Computed values

compound	symmetry	case	measured	method	V/N [Å³/atom]
monoclinic TiSi₂O₆	No. 5	-	-	LDA	13.8
orthorhombic Cu₂CaO₃	No. 59	(001) biaxial strain, ε = +0.5%	-	MACE-MPA-0 (machine-learned potential)	12.8
monoclinic SnIn₂CdAs₃P	No. 8	Cm-ordered, unlike-pair fraction 67%	-	PET-OMAD-S (machine-learned potential)	27.4
hexagonal tin carbide	No. 194	-	-	r2SCAN+rVV10	20.6
tetragonal V₆ON₅	No. 139	-	-	r2SCAN	10.0
trigonal Zn₃Hg₂MgTe₆	No. 156	(10-10) biaxial strain, ε = -1.2%	-	PBEsol	30.6
rhombohedral silver bismuth selenide	No. 160	-	AgBiSe2 (R-3m): volume 24.77 Å³/atom (diffraction)	PBEsol	29.7
cubic tungsten trioxide	No. 221	P = 20 GPa	WO3 (P21/c) at ambient pressure: volume 13.24 Å³/atom (diffraction)	r2SCAN	12.9